First-principles data

PBEsol predicts that zirconium titanium silicide (ZrTiSi2) in Pmc2_1, no. 26 has a volume of 16.0 Å³ per atom. optB86b-vdW predicts that CoIr2Si6 in P-3m1 (-1% uniaxial strain along [1-100]) has a volume of 14.6 Å³ per atom. PBE+D3(BJ) predicts that TiBr2 (titanium dibromide) in P-3m1, no. 164 has a volume of 22.6 Å³ per atom. MACE-MPA-0 (machine-learned potential) gives Co2Ni3Cu2 in R3m a volume of 11.2 Å³ per atom. r2SCAN gives Ge5S2Se3 in C2/m, no. 12 (at 1.5 GPa) a volume of 20.6 Å³ per atom. PBEsol+D3(BJ) predicts that BrCl2CsPb perovskite in P4/mmm, no. 123 (-2.4% biaxial strain in the (100) plane) has a volume of 34.5 Å³ per atom. PBEsol gives GeHf2O8Ti in P2, no. 3 (-0.75% uniaxial strain along [001]) a volume of 12.5 Å³ per atom. PW91 gives BaAg2O2 in I41/amd (-0.5% biaxial strain in the (110) plane) a volume of 19.3 Å³ per atom. PBEsol gives rhombohedral BiFeO3 in R3c a volume of 12.1 Å³ per atom. When BiFeO3 (R3c) is measured, the volume is 12.48 Å³/atom (diffraction). PET-OMat-S (machine-learned potential) predicts that BGaP2 in P-4m2, no. 115 (at 10 GPa) has a volume of 14.7 Å³ per atom. MACE-MPA-0 (machine-learned potential) predicts that AsHg2RbSe in I-4m2, no. 119 has a volume of 36.5 Å³ per atom. PBE+U gives cubic perovskite BaO3V (remark: doubtful) a volume of 12.6 Å³ per atom.